Simulation summary

r2SCAN predicts that FeAu₄PdSb in #123 (remark: not the ground state) has a density of states within about 0.4 eV of the Fermi level of 0.597 states/eV per atom and a largest spin moment on one atom of 3.390 μB. mTASK predicts that Mg8Pd2Ag4SnSi in C2/m has a density of states within about 0.4 eV of the Fermi level of 0.237 states/eV per atom. rVV10 gives RhPdIn₂ in #123 (P4/mmm ordering, 33% unlike pairs) (remark: doubtful) a density of states within about 0.4 eV of the Fermi level of 0.496 states/eV per atom and an energy relative to the Fm-3m order of -17.24 meV/atom. vdW-DF3-opt1 predicts that Sc3Zn4Si4 in Immm (-3.6% uniaxial strain along [010]) has a density of states within about 0.4 eV of the Fermi level of 0.436 states/eV per atom. Experimentally, UCu2Si2 (I4/mmm) has an ordered moment of 2 μB (for U, neutron powder diffraction). HSE06 predicts that UCu₂Si₂ in #139 has a density of states within about 0.4 eV of the Fermi level of 0.331 states/eV per atom and a largest spin moment on one atom of 2.372 μB. optPBE-vdW predicts that Ir₄Rh₄Zn₄Al₃Ge in #111 has a density of states within about 0.4 eV of the Fermi level of 0.239 states/eV per atom. r2SCAN gives TiNb6C2N5 in Imm2 a density of states within about 0.4 eV of the Fermi level of 0.428 states/eV per atom. LDA (VWN) predicts that WZn₁₂ in #204 has a density of states within about 0.4 eV of the Fermi level of 0.302 states/eV per atom.